Within PET-OMAD-S+D3(BJ) (machine-learned potential), Al1 Ga1 S1 Se1 (space group P3m1, trigonal) (ε_biax = -3% in the (0001) plane) is found to have an energy difference ΔE with respect to the unstrained lattice of 16.22 meV per atom and an average in-plane stress (tensile positive) of -4.231 GPa.
TiMo2Mn (space group F-43m) was studied in HSE06, where its calculated bandgap energy equals 0.00 eV.
Within PBEsol, Br2 Cl2 Cs2 In1 K1 (space group P2/m, monoclinic) (remark: doubtful: the cell and its end members may not have kept one structure) is found to have an alloy formation enthalpy from the P2/m parent compounds Cs2KInBr4 and Cs2KInCl4 of 10.54 meV per atom.
NaLiCa2AsP (space group Pm) (2 + 2 superlattice) was studied in PBEsol (remark: doubtful), where its hole eff. mass (directional harmonic avg.) equals 2.392 m₀.
Bi2 Ni1 Pd8 Pt1 (space group C2/m, monoclinic) was studied in LDA, where its density of states within about 0.4 eV of the Fermi energy equals 0.916 states/eV per atom.
Within HSE06+D3(BJ), skippenite (Bi2Se2Te) (space group R-3m, rhombohedral) (ε_biax = -1.5% in the (0001) plane) is found to have a calculated min. direct gap of 1.083 eV, an energy difference ΔE with respect to the unstrained lattice of 3.583 meV per atom and an average in-plane stress (tensile positive) of -1.345 GPa. In the lab, unstrained Bi2Se2Te (alloy, R-3m) shows a band gap of 0.25 eV (ARPES at 10-80 K).
Li2ZrP2 (space group P-3m1) was studied in PBEsol (remark: without LO-TO splitting), where its maximum zone-center phonon frequency (no LO-TO splitting) equals 439 1/cm.
Hf2 N1 S1 (space group P63/mmc, hexagonal) was studied in WC, where its density of states within about 0.2 eV of the Fermi energy equals 0.401 states/eV per atom.
As1 Li1 Sr1 (space group P-6m2, hexagonal) was studied in HSE06, where its calculated min. direct gap equals 1.505 eV.
Within PBEsol, Co1 Ga1 Ge1 (space group F-43m, cubic) is found to have a bulk modulus B of 140 GPa.
KCu3Se2 (space group P-3m1) was studied in GW (G0W0 from r2SCAN), where its calculated bandgap energy equals 1.61 eV.
zincblende carborundum (ε_biax = +0.5% in the (111) plane) was studied in CAM-B3LYP, where its calculated bandgap energy equals 5.44 eV. Experimentally, unstrained SiC (cubic, F-43m) has a band gap of 2.39 eV (300 K).